First-principles data

At the r2SCAN+rVV10 level, CuSbSe2 (copper antimony diselenide) (space group R3m) shows a calculated band gap of 0.0 eV. Experimentally, CuSbSe2 (Pnma) has a band gap of 1.09 eV (approximate value). At the HSE06 hybrid DFT level, a random alloy of Cu2ZnGeS2Se2 (space group I-42m) shows a calculated band gap of 1.2 eV. Experimentally, Cu2ZnGeS2Se2 (alloy, I-4) has a band gap of 1.69 eV (film, external quantum efficiency edge). At the HSE06 hybrid DFT level, a random substitutional alloy of BaMo0.2Sn0.8(PO4)2 (space group C2/m) shows a calculated band gap of 2.1 eV. At the HSE06 hybrid DFT level, a random substitutional alloy of BaAgP0.733Sb0.267 (space group P63/mmc) shows a calculated band gap of 0.7 eV. According to HSE06 hybrid DFT, a random substitutional alloy of SrW0.25Mo0.75O4 (space group I41/a) has a calculated band gap of 5.3 eV. At the HSE06 hybrid DFT level, a random substitutional alloy of Mg0.125Cu0.875WO4 (space group P2/c) (remark: The cell didn't keep the structure that is given, since it was strained by 7%, so its values are those of a distorted form) shows a calculated band gap of 3.3 eV. At the HSE06 hybrid DFT level, a random substitutional alloy of CaV0.5Ti0.5O3 (space group Pnma) shows a calculated band gap of 2.0 eV. At the r2SCAN meta-GGA level, Na3AlS3 (space group P21/c) shows a calculated band gap of 3.8 eV. At the HSE06 hybrid DFT level, a random substitutional alloy of Ba3V1.5P0.5O8 (space group R-3m) shows a calculated band gap of 5.3 eV. At the r2SCAN+rVV10 level, BaGeS3 (space group P21/c) shows a calculated band gap of 2.7 eV. According to HSE06 hybrid DFT, a random substitutional alloy of Ni0.5Zn0.5TiO3 (space group R-3) has a calculated band gap of 4.4 eV. According to HSE06 hybrid DFT, a random alloy of Ti0.25Sn0.75S2 (space group Fd-3m) has a calculated band gap of 1.5 eV. According to HSE06 hybrid DFT, a random substitutional alloy of NbV0.25P0.75O5 (space group Pnma) has a calculated band gap of 3.8 eV. According to HSE06 hybrid DFT, a random substitutional alloy of Gd1.75La0.25CuO4 (space group I4/mmm) has a calculated band gap of 2.6 eV. According to HSE06 hybrid DFT, a random substitutional alloy of In0.5Ga0.5Se (space group R3m) has a calculated band gap of 1.4 eV. According to HSE06 hybrid DFT, a random substitutional alloy of LaV0.5As0.5O4 (space group P21/c) has a calculated band gap of 5.3 eV. According to HSE06 hybrid DFT, a random substitutional alloy of B0.969Mo0.031P (space group F-43m) has a calculated band gap of 0.9 eV. At the HSE06 hybrid DFT level, a random substitutional alloy of Si0.923Ti0.077C (space group F-43m) shows a calculated band gap of 2.4 eV. According to HSE06 hybrid DFT, a random substitutional alloy of MoTe1.867O0.133 (space group P63/mmc) (remark: The cell didn't keep the structure that is given, since its atoms moved up to 0.9 Å from their sites, so its values are those of a distorted form) has a calculated band gap of 1.2 eV. At the r2SCAN meta-GGA level, BiMnO3 (space group Pnma) shows a calculated band gap of 0.0 eV. In the lab, BiMnO3 (monoclinic distorted perovskite, C2/c) shows a band gap of 0.9 eV (powder, soft X-ray emission and absorption). According to HSE06 hybrid DFT, a random alloy of Ni0.5Mn0.5O (space group Fm-3m) has a calculated band gap of 3.0 eV. According to HSE06 hybrid DFT, a random substitutional alloy of Ca4BiPO (space group I4/mmm) has a calculated band gap of 1.6 eV. At the HSE06 hybrid DFT level, a random substitutional alloy of GdTa0.375Nb0.625O4 (space group C2/c) shows a calculated band gap of 5.3 eV. According to HSE06 hybrid DFT, a random substitutional alloy of CaV0.75Al1.25O4 (space group Pnma) has a calculated band gap of 3.0 eV.